Computed values

Ba3 O8 Ta1 V1 in P-3 was studied in r2SCAN, where its calculated density equals 6.31 g/cc, its energy relative to competing phases equals 6 meV/atom and its atomization energy per atom equals 6.38 eV atom⁻¹.
Within HSE06 (with PBE's spin-orbit coupling added), Be2 Mg3 Te5 in Cmc21 (gap: HSE06, wavelength: 589, thickness: 500) is found to have a computed difference between the minimum direct and fundamental band gaps including spin–orbit coupling of 0.09 eV.
Fe1 N2 Si1 in Cc was studied in r2SCAN, where its calculated density equals 4.54 g/cc and its atomization energy per atom equals 5.46 eV atom⁻¹.
Within r2SCAN, As4 Cs1 Rh4 Sr1 in P4/mmm is found to have a modulus of rigidity of 34 GPa and an E-modulus of 86 GPa.
Within HSE06, Cl1 Li1 Te1 Zn1 in Pca21 is found to have a computed energy gap of 3.55 eV.
Within PBEsol, F4 K1 Mg1 Rb1 in I4mm is found to have a proportion of the expansion from γ > 0 modes offset by γ < 0 modes at 300 K in PBEsol of 0.0 %.
Ba1 Ni1 S2 in Cmcm was studied in r2SCAN, where its volume per atom equals 22.6 Å³/atom. In the lab, Ba1 Ni1 S2 (P4/nmm) shows a volume of 21.82 Å³/atom (diffraction).
Within r2SCAN, La2Cu9Zn8 in R-3m is found to have a net magnetization of 0.00 μB/atom.
RaZrSe3 in Pm-3m was studied in G0W0 from r2SCAN, where its min. Eg^dir (G0W0, r2SCAN start) equals 1.42 eV and its Eg,dir − Eg (G0W0 on r2SCAN) equals 0.40 eV.
K2ZnBr4 in P21/m was studied in PBE, where its computed min. direct gap equals 3.66 eV.
Cr1 F5 Na1 Rb2 in P4/mmm was studied in HSE06, where its net magnetization equals 0.00 μB/atom.
Ba1 Pd2 Sb2 in I4/mmm (no spin) was studied in r2SCAN, where its modulus of rigidity equals 16 GPa and its E-modulus equals 44 GPa.
Within HSE06, KLi2CuO2 in C2/m is found to have a computed min. direct gap of 4.17 eV.
Within r2SCAN, wurtzite boron nitride is found to have a modulus of rigidity of 405 GPa and an E-modulus of 903 GPa. When BN (cubic, F-43m) is measured, the shear modulus is 409 GPa (isotropic average). When BN (hexagonal, P63/mmc) is measured, the Young's modulus is 33.78 GPa (ceramic, 298 K, hot-pressed, perpendicular to pressing).
B2 Ta2 V1 in P4/mbm was studied in PBE, where its formation enthalpy equals -0.76 eV atom⁻¹.
Within r2SCAN, Cr3Si-type trimolybdenum silicide is found to have a calculated density of 9.00 g/cc, an energy relative to competing phases of -63 meV/atom, an atomization energy per atom of 5.72 eV atom⁻¹ and a N(EF) of 0.44 per eV per atom. In the lab, Mo3Si (Pm-3n) shows a density of 8.97 g/cm³ (A15, X-ray).